SnGe2O6 in C2, neutral O vacancy (site 3 of 3), cell size N_atoms = 36
functional: DFT (r2SCAN)
mean outward shift of the defect site's first shell of neighbours: -0.242 Å
largest shift of a host atom: 0.325 Å

cubic tantalum monocarbide(110) surface, 9.4 Å thick layer
functional: r²SCAN+rVV10
density of states within about 0.2 eV of the Fermi level: 0.340 states/eV per atom

TiMoN in I-4m2
functional: DFT (PBEsol)
lattice constant a: 4.200 Å
lattice constant c: 7.944 Å
density: 7.479 g/cm³
mean distance to the nearest neighbour: 2.059 Å
shortest distance between two atoms: 2.054 Å

Co2GeSi in P21, (001) surface, 4.5 Å film
functional: DFT (PBE)
surface energy: 1.76 J/m2

Ti7CN6 in R-3m
functional: SevenNet-l3i5 (machine-learned potential)
formation energy: -1.67 eV/atom

AgAuCu2Al8 in C222
functional: DFT (r2SCAN)
remark: doubtful: the cell and its end members may not have kept one structure
energy of mixing from AuCuAl4 and AgCuAl4 in the Cmme structure: -4.621 meV/atom

NiSi (nickel monosilicide) in Pmmn
functional: DFT (r2SCAN)
volume: 11.3 Å³/atom
expt.: NiSi (Pnma): volume 12.10 Å³/atom (diffraction)

Heusler TiAlCo2
functional: DFT (PBE)
remark: doubtful
net magnetic moment: 0.00 μB/atom
expt.: saturation moment per atom 0.175 μB (L2_1)

Ni3Si (trinickel silicide) in Pm-3m, (111) facet, 10.1 Å thick layer
functional: DFT-LDA
work function: 5.08 eV

t-tellurium(10-11) surface, 14.8 Å thick layer
functional: DFT (PBE)
work function: 5.17 eV
expt.: Te (P3121): work function 4.73 eV (thermal work function)

YNi2B2C in I4/mmm
functional: DFT (PBE)
density of states within about 0.2 eV of the Fermi level: 0.477 states/eV per atom

ordered ZrSTe0.625Se0.375, 2D sheet
functional: hybrid DFT (HSE06)
remark: doubtful: the step to a band edge, which was taken from another method's bands, may not hold here
work function: 4.93 eV